Simulation summary

| compound | space group | method | formation energy [eV per atom] | experiment |
|---|---|---|---|---|
| PdSi15B8P8 | C2, monoclinic | r2SCAN meta-GGA | -0.15 | - |
| BaSrBiSbO6 | R3 | r2SCAN meta-GGA | -2.22 | - |
| Na2GeSe3 | P21/c, monoclinic | HSE06 hybrid DFT | -0.86 | - |
| Sc2ZrO5 | Pnma | r2SCAN meta-GGA | -3.62 | - |
| MgIn3Ru4O16 | P2, monoclinic | r2SCAN meta-GGA | -1.43 | - |
| rock-salt scandium antimonide | - | r2SCAN meta-GGA | -1.12 | formation enthalpy = -224 kJ/mol (298 K, direct synthesis calorimetry) |
| BaSr3Hf4O12 | Pm, monoclinic | HSE06 hybrid DFT | -3.45 | - |
| Mn3Al2Ge | Cmmm, orthorhombic | r2SCAN meta-GGA | -0.25 | - |
| Nb3MoRu | Cmcm | r2SCAN meta-GGA | -0.25 | - |
| Li3Cu8 | P-1, triclinic | r2SCAN meta-GGA | -0.01 | - |
| GaPO4 | C2221 | SCAN | -2.30 | GaPO4 (trigonal, P3121): formation enthalpy = -1413 kJ/mol, or -2.441 eV/atom |
| NbCrAl | Amm2, orthorhombic | DFT-LDA | -0.17 | - |